Calculated properties

BaZnSiO4 [P63] was studied in r2SCAN, where its high-frequency dielectric constant ε∞ (r2SCAN) equals 3.01.
Within HSE06, Y16Mo15O48Te [P-1] (remark: the magnetic order is undecided) is found to have a largest atomic magnetic moment of 1.60 μ_B, a saturation magnetization of 0.02 T and a FM stabilisation energy against the most favourable competing order of -103 meV per magnetic atom.
The (001) surface plane of NaMgSb [P4/nmm] was studied in band alignment in G0W0 (on r2SCAN's bands), where its E_vac − E_VBM at the G0W0 level equals 3.91 eV and its electron affinity χ of the lowest-energy surface from G_0W_0 equals 1.84 eV.
HfSe2S [P21/m] was studied in r2SCAN+rVV10, where its total magnetic moment per atom equals 0.00 μB/atom.
A neutral vacant nitrogen site (Va_N) in Mg7SiN6 [Ibam] (N-rich conditions) was studied in r2SCAN, where its defect formation energy equals 3.85 eV.
Within r2SCAN+rVV10, ordered CdSe0.25S0.75 [P-43m] is found to have a shear modulus G of 16 GPa and a Young's modulus E of 43 GPa.
Within HSE06, Cu3PS4 [Pmn21] is found to have a volume of 17.6 Å³/atom. In experiments on Cu3PS4 (Pmn21), the volume is 17.52 Å³/atom (diffraction).
Within r2SCAN, Zr2SiAsPo2 [P-4m2] is found to have a formation energy from the elements of -0.80 eV/atom.
Within r2SCAN+rVV10, CrTa2S6 [C2/m] is found to have a volume of 19.9 Å³/atom.
Within r2SCAN, La3Al4Si6 [P-3m1] is found to have a total magnetic moment per atom of 0.00 μB/atom.
HfZrSb [Pnma] was studied in r2SCAN, where its total magnetic moment per atom equals 0.00 μB/atom.
The (110) surface of Cu7Ag [Fm-3m] was studied in r2SCAN (remark: on (110), next to Cu), where its r2SCAN activation energy for H2O dissociation from the gas phase equals 0.72 eV, its activation barrier Ea for H2O(ads) dissociation calculated with the r2SCAN functional equals 1.12 eV, its r2SCAN transition-state energy for H2O dissociation equals 0.715 eV and its r2SCAN final-state (FS) energy of H2O split into neighbouring adsorbates equals -0.64 eV.
ordered Hf0.75Zr0.125Ti0.125 [P-6m2] was studied in r2SCAN, where its total magnetic moment per atom equals 0.00 μB/atom.
Cu4AuZn [P21/m] was studied in r2SCAN, where its volume equals 12.8 Å³/atom.
Within r2SCAN, the (102) surface plane of Ag2HgSiTe4 [I-42m] (remark: on (102), O next to Si, H to Te) is found to have an activation barrier Ea for H2O(ads) dissociation calculated with the r2SCAN functional of 0.48 eV, a r2SCAN transition-state energy for H2O dissociation of -0.25 eV and a r2SCAN final-state (FS) energy of H2O split into neighbouring adsorbates of -1.08 eV.
InSbTe3 [R3m] was studied in r2SCAN+rVV10, where its mass density equals 6.40 g/cc, its ΔE vs. competing phases equals 15 meV per atom and its cohesive energy per atom equals 2.85 eV/atom.
Ba3Sc2O6 [I4/mmm] was studied in G0W0 from r2SCAN, where its quasi-particle gap from single-shot GW equals 3.83 eV.
chalcopyrite CdSiAs2 was studied in derived from a search for surface states (r2SCAN) (remark: may differ on a face or cut of like energy), where its surface band gap as a percentage of the bulk gap at the semi-local level equals 80 %.
SiSe [Pmna] was studied in r2SCAN, where its total magnetic moment per atom equals 0.00 μB/atom.
Within r2SCAN+rVV10, the (001) surface plane of CsAgZrTe3 [P21/m] is found to have a specific surface energy of 0.35 J/m2.
Ti2Zn3Al3 [Pmmm] was studied in r2SCAN+rVV10, where its equilibrium crystal shape (ECS) elongation equals 1.04, its particle flatness (Wulff model) equals 1.023, its relative area of the most exposed facet family in the Wulff construction equals 28 %, its weighted surface energy of the Wulff shape equals 2.09 J/m2, its formation energy of a 5 nm nanoparticle equals -0.156 eV/atom and its sphericity of the equilibrium crystal shape equals 0.96.
Within r2SCAN, BaLuCuS3 [Cmcm] is found to have a calculated band gap Eg of 1.39 eV.
NaGe2N3 [Cmc21] was studied in a calculation of effective masses (r2SCAN on HSE06's structure, without spin-orbit coupling), where its vertical energy spacing from the valence band edge to the next band below equals 0.06 eV.
Pt9Ag17Sn [R3m] was studied in r2SCAN, where its shear modulus G equals 45 GPa and its Young's modulus E equals 122 GPa.
The (010) surface plane of KSnO2 [P-1] was studied in the study of adsorption in HSE06+D4 (starting from r2SCAN+rVV10's structures) (remark: at this coverage), where its HSE06+D4 adsorption energy of hydrogen equals 1.08 eV.
Ba2GdMoO6 [I4/m] was studied in r2SCAN, where its largest atomic magnetic moment equals 6.85 μ_B, its saturation magnetization equals 0.62 T and its FM stabilisation energy against the most favourable competing order equals 12 meV per magnetic atom.
Within r2SCAN+D4, Sb5Se5S2 [C2/m] is found to have a volume of 27.2 Å³/atom.
Within r2SCAN+U, Cs2MgSiO4 [Cmc21] is found to have a formation energy from the elements of -2.69 eV/atom.
The (001) surface of Cu8Ag [I4/mmm] was studied in r2SCAN, where its *H2O adsorption energy ΔE from r2SCAN equals -0.39 eV, its *NH3 adsorption energy ΔE from r2SCAN equals -0.70 eV and its r²SCAN relative adsorption energy ΔΔE_ads(H2O − NH3) equals 0.318 eV.
Ti15SnO32 [P-4m2] was studied in r2SCANh, where its total magnetic moment per atom equals 0.00 μB/atom.
The (041) surface plane of ScCuIn2 [Cmcm] was studied in r2SCAN+rVV10, where its specific surface energy equals 1.14 J/m2.
Rb2TiTeO6 [R3] was studied in HSE06, where its volume equals 16.0 Å³/atom.